First-principles data

When the (001) surface of Ta2Ru in I4/mmm (14.5 Å film) is calculated with DFT-r2SCAN, the average distance from each atom to its closest neighbor is 2.712 Å, the slab thickness between the outermost nuclei is 12.70 Å and the minimum interatomic distance is 2.661 Å.

We ran DFT-HSE06 on orthorhombic Ni5Si2 (110) in Cccm, #66 (10.0 Å film) and found that its theoretical E_gap is 0.0 eV.

We ran DFT-HSE06 on trigonal RhCo (10-10) in P-3m1, #164 (11.3 Å film) and found that its vacuum work function is 4.5 eV.

We ran DFT-PBEsol on a neutral S-on-Pt antisite in a sheet of Hf2Pt2S3Se5 (36-atom cell, from the pure elements) and found that its formation enthalpy is 2.2 eV.

We ran DFT-r2SCAN on a neutral nickel vacancy (next to 8 Ni, 2 Ru and 2 Zn) in tetragonal RuNi6Zn in P4/mmm, #123 (32-atom cell) and found that its mean density of states in a window of roughly ±0.4 eV centred on E_F is 0.772 states/eV per atom, its spin polarization ratio near the Fermi energy is -32.54 %, its net magnetic moment of the simulation cell (spin only) is 20.7 μB and its largest single-site spin moment (m_max) is 1.670 μB.

When cubic Cs2PtF6 (110) in Fm-3m, #225 (6.3 Å film) is calculated with PET-OMat-S (machine-learned potential), the surface energy σ is 0.1 J m⁻².

When Ag2In2SiS6 in Cc is calculated with DFT (LDA), the theoretical largest energy gap near the Fermi level is 0.740 eV and the theoretical energy separation between the highest filled and lowest empty states is 0.740 eV. As measured, it has a band gap of 2.41 eV (monoclinic).

We ran HSEsol on orthorhombic Ti2MoC3 in Pnma, #62 and found that its mean density of states in a window of roughly ±0.4 eV centred on E_F is 0.263 states/eV per atom.

When Re substituting for W in WAlO4 in C2/m (1 in 6) is calculated with DFT-HSE06 (remark: doubtful: two programs disagree under PBEsol), the substitutional energy is 1.8 eV.

When orthorhombic NbCoP (010) in Pnma, #62 (7.1 Å film) is calculated with r²SCAN+rVV10, the IP is 4.5 eV.

We ran HSE06+D3 on a sheet of Hf2ZrS4Se2 in Cm (1 layer) (remark: doubtful) and found that its electron effective mass m* is 0.41 mₑ.

We ran DFT-PBEsol on a neutral hafnium vacancy in cubic HfVCo4 in F-43m, #216 (24-atom cell) and found that its mean density of states in a window of roughly ±0.4 eV centred on E_F is 1.515 states/eV per atom and its largest single-site spin moment (m_max) is 0.000 μB.

We ran DFT-r2SCAN on trigonal Na9TaV2Te12 in P3m1, #156 and found that its hole conductivity effective mass (directional harmonic mean) is 0.412 mₑ.

We ran rVV10 on a 2D slab of trigonal H2Cd2O3 in P-3m1, #164 (1 layer) and found that its cleavage energy is 0.5 J m⁻².

When tetragonal Ag5ZnAs in P4/mmm, #123 is calculated with DFT-HSE06, the theoretical E_gap is 0.0 eV.

When monoclinic Nb8ReN9 in Cm, #8 (close pair) is calculated with HSEsol, the mean density of states in a window of roughly ±0.4 eV centred on E_F is 0.203 states/eV per atom.

When orthorhombic Pt4ZnIn2Ga in Fmm2, #42 is calculated with PET-OMAD-S (machine-learned potential), the average volume per atom is 16 Å³ per atom.

When the (311) surface of L12 TiIr3 in Pm-3m (5.8 Å film) is calculated with DFT-r2SCAN, the vacuum work function is 4.5 eV.

When orthorhombic Mn5Ga6 (001) in Immm, #71 (5.9 Å film) is calculated with PBEsol+DMFT, the maximum long-time d-shell magnetic moment in the paramagnetic phase is 3.576 μB and the maximum equal-time d-shell moment is 3.702 μB.

When a neutral Pd vacancy in Mg4RhPd2Ag in R-3m (32-atom cell) is calculated with DFT-r2SCAN, the mean outward relaxation of the nearest neighbours around the defect is 0.000 Å and the maximum atomic displacement in the host lattice is 0.094 Å.

When trigonal Cr2InCl6 (11-20) in P-31m, #162 (12.4 Å film) is calculated with DFT-HSE06, the net magnetization is 0.8 μB per atom.

When substitutional gold on the silver site (next to 6 Ag and 6 Co) in trigonal Co5Ag2Cu in P3m1, #156 (25% Au) is calculated with DFT-PBEsol, the lattice parameter a is 2.597 Å, the lattice parameter c is 16.85 Å, the avg. dopant–NN distance (12 neighbors) is 2.669 Å and the relative change in volume per atom is 0.510 %.

We ran DFT-HSE06 on orthorhombic NaAcPb2Se2S2 in Imm2, #44 and found that its formation energy referenced to the I-4m2 phases of NaAcPb2S4 and NaAcPb2Se4 is 6.985 meV/atom.

We ran r²SCAN+rVV10 on substitutional zinc on the palladium site in cubic Y2Pd6B in Fm-3m, #225 (1 in 24) and found that its mean density of states in a window of roughly ±0.4 eV centred on E_F is 0.389 states/eV per atom.

We ran BEEF-vdW on a neutral oxygen vacancy (site 4 of 4) in monoclinic PdCuP2O7 in C2, #5 (33-atom cell) (remark: not the ground state) and found that its mean density of states in a window of roughly ±0.4 eV centred on E_F is 0.364 states/eV per atom, its spin polarization ratio near the Fermi energy is -4.28 %, its net magnetic moment of the simulation cell (spin only) is 1.917 μB and its largest single-site spin moment (m_max) is 0.596 μB.

When substitutional chlorine on the sulfur site (site 4 of 4) in monoclinic Zr2TiVS8 in P2/m, #10 (1 in 16) is calculated with rVV10, the mean density of states in a window of roughly ±0.4 eV centred on E_F is 0.289 states/eV per atom, the spin polarization ratio near the Fermi energy is 75.43 %, the net magnetic moment of the simulation cell (spin only) is 3 μB and the largest single-site spin moment (m_max) is 1.512 μB.

When substitutional germanium on the phosphorus site (site 5 of 5) in monoclinic Ba2P7Br in P21/m, #11 (1 in 28) is calculated with DFT-HSE06, the substitutional energy is 1.5 eV.

We ran rev-vdW-DF2 on tetragonal TlCdF2Br in P4mm, #99 and found that its average volume per atom is 24 Å³ per atom.

When substitutional chromium on the titanium site in orthorhombic BaTiO3 in Amm2, #38 (1 in 8) is calculated with DFT-HSE06, the substitutional energy is 4.5 eV.

We ran DFT (LDA) on substitutional tungsten on the ruthenium site in hexagonal Ba3ZrRu2O9 in P63/mmc, #194 (1 in 4) (remark: doubtful: it includes the strain energy of another functional's geometry) and found that its substitutional energy is -3.9 eV.

When substitutional iron on the bismuth site (7-fold site) in β-BiNbO4 (1 in 4) is calculated with BEEF-vdW, the net magnetic moment of the simulation cell (spin only) is 5 μB and the largest single-site spin moment (m_max) is 3.921 μB.

When M-type LuTaO4 is calculated with DFT-HSE06, the average volume per atom is 12 Å³ per atom. In the lab, LuTaO4 (P2/c) shows a volume of 11.92 Å³/atom (diffraction).